The (210) surface of PdSn in Pnma was studied in DFT-r2SCAN, where its WF equals 4.49 eV.
EuH in Fm-3m was studied in DFT-r2SCAN, where its volume equals 17.7 Å³/atom.
Within the study of a defect (r2SCAN, against HSE06's band edges), the point defect Clᵢ in wurtzite-stannite HgCu₂GeS₄ is found to have a defect formation enthalpy at mid-gap EF under the growth conditions most favourable to the defect of 3.07 eV and an interstitial E_f at EF = Eg/2 (elemental chemical potential) of 1.65 eV.
Cd4ZnTe5 in R3m was studied in DD-RSH-CAM with spin-orbit coupling, where its calculated DD-RSH-CAM minimum direct gap minus fundamental gap equals 0.00 eV.
Within DFT-r2SCAN, the (001) monoclinic NbAlO₄ surface in C2/m, No. 12 (on: cation) is found to have an Ead of H₂O on a metal(loid) cation of -0.74 eV, an Ead of NH₃ on a metal(loid) cation of -0.88 eV and a cation-site adsorption energy of H₂O relative to that of NH₃ of 0.15 eV.
Within r2SCAN+rVV10, rhombohedral TaBiBa₂O₆ is found to have a formation energy per atom of -2.84 eV atom⁻¹.
Within DFT-r2SCAN, the (100) In₃Rh₄Sc surface in I4/mmm, No. 139 is found to have a WF of 4.54 eV.
Within DFT-r2SCAN, NiZr₂As in P2₁/m, No. 11 is found to have an incompressibility of 150 GPa.
Within DFT-r2SCAN, WTa₃Ti₂ in P1̄, No. 2 is found to have an equilibrium crystal shape (ECS) elongation of 1, an ECS flatness of 1.02, a percentage area of the main crystallographic form in the equilibrium habit of 10 %, an average surface energy γ_avg of the Wulff particle of 2.54 J m-2, a 5 nm particle formation energy of 0.337 eV atom⁻¹ and a Wadell sphericity of the Wulff polyhedron of 0.95.
the (011̄2) CrAl₃Zn₂O₈ surface in R3̄m, No. 166 was studied in DFT-r2SCAN, where its ionization potential (IP) equals 5.66 eV.
Within DFT-r2SCAN, PdCaBa₄Si₈B₄O₂₈ in Fmm2, No. 42 is found to have a volume of 13.3 Å³/atom.
BaAs2S4 in P21/c was studied in derived from HSE06, and from the study of doping limits (r2SCAN+rVV10, against HSE06's band edges), where its Fermi energy range ΔEF between the two doping limits equals 1.07 eV.
MgCuGa in Amm2 was studied in DFT-r2SCAN, where its elastic shear modulus equals 42 GPa and its E-modulus equals 107 GPa.
Within DFT-HSE06, MgSiTeO₆ in P3̄1c, No. 163 is found to have a formation energy per atom of -2.00 eV atom⁻¹.
Within DFT-PBEsol, WB₄ in P6₃/mmc, No. 194 is found to have an incompressibility of 308 GPa. Experiment gives WB4 (hexagonal hP10, P63/mmc) a bulk modulus of 262.5 GPa (single crystal, 295 K, single-crystal X-ray diffraction under pressure to 54 GPa).
the (111) Cu₂MgY₂ surface in P4/mbm, No. 127 was studied in DFT-r2SCAN, where its surface energy γ equals 1.20 J m-2.